When the (11-20) facet of YCu2As2 (space group P-3m1) (thickness t = 8.1 Å) is calculated with r2SCAN, the γ_surf is 0.96 J/m^2.
We ran WC on the (001) facet of Sn3AsTe2 (space group C2/m) (thickness t = 19.7 Å) and found that its calculated electronic band gap is 0.00 eV.
We ran r2SCAN on As at the P position in palmierite-type Ba3P2O8 (substitution level 1/8) (remark: doubtful: two programs disagree under PBEsol) and found that its avg. dopant–NN distance (4 neighbors) is 1.690 Å.
When the (101) facet of NbAu2Zn3 (space group P4/mmm) (thickness t = 11.1 Å) is calculated with PBEsol, the near-Fermi-level density of states (DOS, window half-width ≈ 0.2 eV) is 0.542 states/eV per atom.
When In5AlAs2Sb4 (space group Pm) is calculated with HSE06, the calculated largest E_g near the Fermi energy is 0.373 eV and the calculated electronic gap between occupied and empty levels is 0.373 eV.
When vanadium at the Pd position in pyrite-type palladium pernitride (substitution level 1/16) is calculated with HSE06 (remark: doubtful: the moment doesn't fit the electron count, so bands are partly filled on this k-mesh), the calculated electronic gap between occupied and empty levels is 0.000 eV, the net μ_spin per cell is 3.5 μ_B and the maximum atom-resolved spin moment is 2.544 μ_B.
When Rh at the Ti position in rock-salt titanium monocarbide (substitution level 1/16) is calculated with r2SCAN, the energy of substitution is 3.92 eV.
We ran MS-B86bl on Sr3BSbO3 (space group P6_3/mmc) and found that its calculated largest E_g near the Fermi energy is 2.539 eV and its calculated electronic gap between occupied and empty levels is 2.539 eV.
When BaAu5 (space group P6/mmm) is calculated with PET-OMAD-S (machine-learned potential), the mean atomic volume is 22.3 Å^3/atom. Experimentally, it has a volume of 21.23 Å³/atom (diffraction).
We ran BEEF-vdW on the (110) facet of beta-barium hexafluorozirconate (thickness t = 12.6 Å) and found that its conduction band minimum below the vacuum level is 2.24 eV.
When a (110) film of SrMnZrN3 (ca. 9 Å thick, in the ordered crystal's own setting, outermost Sr sites occupied by Pb) is calculated with HISS, the maximum atom-resolved spin moment is 3.007 μ_B.
When Ni substituting for Pt in Mg5YPt (space group Cmcm) (1 in 6) is calculated with HSEsol, the near-Fermi-level density of states (DOS, window half-width ≈ 0.4 eV) is 0.402 states/eV per atom.
We ran PBEsol on MgGe2O3 (space group C2/m) and found that its enthalpy of formation is -1.56 eV per atom.
We ran AM05 on Ta2AlRh5 (space group P4/mmm) (well-separated dopants) (remark: doubtful: it includes the strain energy of another functional's geometry) and found that its pair binding energy (negative = bound) is 0.778 eV.
We ran EV93 on a (110) film of Hf4C3N (slab thickness ca. 11 Å, Miller indices {100} in the underlying cubic lattice, Ge substitution at the outermost C positions) and found that its work function φ is 3.83 eV.
We ran rVV10 on Hf2Ti2VSe10 (space group C2/m) (remark: without LO-TO splitting) and found that its highest phonon wavenumber at q = 0 (without LO–TO splitting) is 271 cm⁻¹.
When Ni2AlO4 (space group I4_1/amd) is calculated with HISS (remark: doubtful: the run may have ended in a false, metastable or unconverged electronic or spin state), the maximum atom-resolved spin moment is 1.531 μ_B.
When the (10-10) facet of Na3LuCl6 (space group R-3) (thickness t = 8.1 Å) is calculated with PBEsol, the γ_surf is 0.24 J/m^2.
We ran r2SCAN on As at the Ni position in nickel monoboride (NiB) (space group Cmcm) (substitution level 1/12) and found that its near-Fermi-level density of states (DOS, window half-width ≈ 0.4 eV) is 0.391 states/eV per atom.
We ran HSE06 on the (101) surface of Ti4FeZn (space group P4/mmm) (11.3 Å film) and found that its near-Fermi-level density of states (DOS, window half-width ≈ 0.2 eV) is 0.547 states/eV per atom.
When HfRhNiSn (space group F-43m) is calculated with LDA (remark: doubtful: it includes the strain energy of another functional's geometry), the enthalpy of formation is -0.64 eV per atom.
When Pd2GaS3 (space group Cm) is calculated with r²SCAN-L, the near-Fermi-level density of states (DOS, window half-width ≈ 0.4 eV) is 0.330 states/eV per atom.
We ran HSE06@PBE on SiGe (space group C2/m) and found that its calculated electronic band gap is 1.04 eV. When Si0.5Ge0.5 (alloy, amorphous) is measured, the optical gap is 1.45 eV (film, hydrogenated a-Si,Ge:H, about 50 at.% Ge, glow discharge, Tauc plot).
When Mn at the vanadium position in VZrCN (space group R-3m) (substitution level 1/8) is calculated with PBEsol, the near-Fermi-level density of states (DOS, window half-width ≈ 0.4 eV) is 0.425 states/eV per atom, the spin polarization P close to the Fermi level is -3.24 %, the net μ_spin per cell is 0.714 μ_B and the maximum atom-resolved spin moment is 0.562 μ_B.
When YAg8 (space group I4/mmm) is calculated with r²SCAN+SOC, the near-Fermi-level density of states (DOS, window half-width ≈ 0.2 eV) is 0.395 states/eV per atom.
When In3Al3SeSTe4 (space group Cm) is calculated with rev-vdW-DF2, the mean atomic volume is 31.6 Å^3/atom.
When the (110) facet of SrMg4 (space group I4/m) (thickness t = 15.2 Å) is calculated with rev-vdW-DF2, the near-Fermi-level density of states (DOS, window half-width ≈ 0.2 eV) is 0.574 states/eV per atom.
We ran r2SCAN on Mn at the Mo position in Ta5Mo (space group P-3m1) (substitution level 1/6) and found that its near-Fermi-level density of states (DOS, window half-width ≈ 0.4 eV) is 1.051 states/eV per atom.
We ran HSE12s on Ti3In3Al2 (space group P-62m) and found that its calculated electronic band gap is 0.00 eV.
We ran vdW-DF-C09 on Sb at the Se position (site 4 of 4) in TaW3S4Se4 (space group Cm) (substitution level 1/8) (remark: doubtful: it includes the strain energy of another functional's geometry) and found that its energy of substitution is 2.02 eV.
When the (100) surface of HfZr2N (space group Cmc21) (4.8 Å film) is calculated with MACE-MPA-0 (machine-learned potential), the γ_surf is 1.94 J/m^2.
We ran PBEsol on Ba2Nb5O9 (space group P4/mmm) and found that its lattice parameter a is 4.151 Å and its lattice constant c is 12.17 Å. Experiment gives it a = 4.172, c = 12.24 Å (X-ray diffraction).